{"formula": "Zn7Se6Te", "sg": "No. 44", "xc": "HSE06", "E_form [eV/atom]": -0.8}
{"formula": "InGaS2Se", "sg": "Cmc21", "case": "-2.25% uniaxial strain along [010], other dimensions held", "xc": "rVV10", "strain energy [meV atom⁻¹]": 1.862, "longitudinal stress in uniaxial tension (+) or compression (−) [GPa]": -1.155}
{"formula": "CrNiO3", "sg": "R-3", "xc": "MS1", "E_form [eV/atom]": -1.7}
{"formula": "intermetallic WMoRuPt", "sg": "No. 47", "xc": "r2SCAN", "average volume per atom [Å3/atom]": 15}
{"formula": "YAlCO", "sg": "No. 186", "xc": "r2SCAN", "effective mass of electrons [m₀]": 0.49}
{"formula": "Ni2Cd3", "sg": "P-3m1", "xc": "PET-OMat-S (machine-learned potential)", "stiffness matrix element C44 [GPa]": 26.83, "Hill-averaged Poisson ratio": 0.373, "longitudinal acoustic velocity (polycrystalline average) [km/s]": 3.723, "vt (polycrystal) [km/s]": 1.677, "Debye temperature from elastic constants [K]": 215.0}
{"formula": "cubic silicon nitride", "xc": "DD-r2SCANH", "calculated band-gap energy [eV]": 5.4, "experimental value": "band gap 4.8 eV (c (cubic))"}
{"formula": "BaLi2AlS4", "sg": "I222", "xc": "PET-OMAD-S (machine-learned potential)", "remark": "without LO-TO splitting", "maximum zone-center phonon frequency (no LO-TO splitting) [cm⁻¹]": 419}
{"formula": "1T-tin(IV) sulfide", "xc": "LDA", "calculated minimum direct energy gap [eV]": 1.764, "experimental value": "smallest direct gap 2.88 eV (optical measurement)"}
{"formula": "Cs3Na3As2", "sg": "R-3m", "xc": "r2SCAN", "effective mass of electrons [m₀]": 0.18}
{"formula": "KRbH2F4", "sg": "I422", "case": "at 8 GPa", "xc": "OFR2", "average volume per atom [Å3/atom]": 12}
{"formula": "ZrRuBr6 (zirconium ruthenium bromide)", "sg": "No. 157", "case": "keeping the ZrRuI6 lattice", "xc": "rVV10", "remark": "without LO-TO splitting", "maximum zone-center phonon frequency (no LO-TO splitting) [cm⁻¹]": 233}
{"formula": "YTi2InC (yttrium titanium indium carbide)", "sg": "No. 123", "case": "keeping the ScTi2InC lattice", "xc": "HSE06", "near-Fermi-level density of states (DOS, window half-width ≈ 0.2 eV) [states/eV per atom]": 0.473}
{"formula": "Ba2LaRuO6 (barium lanthanum ruthenium oxide)", "sg": "No. 148", "case": "+1% strain applied along the [0001] axis", "xc": "TASK", "remark": "not the ground state", "magnetic moment per atom [μB/atom]": 0.3}
{"formula": "IrGe (iridium germanide)", "sg": "No. 198", "xc": "rMS-RPBEl", "average volume per atom [Å3/atom]": 14, "experimental value": "IrGe (Pnma): volume 15.37 Å³/atom (diffraction)"}
{"formula": "intermetallic La2Pt4ZnAg3", "sg": "No. 21", "case": "under biaxial strain of -2% in the (100) plane", "xc": "PBEsol", "average volume per atom [Å3/atom]": 20}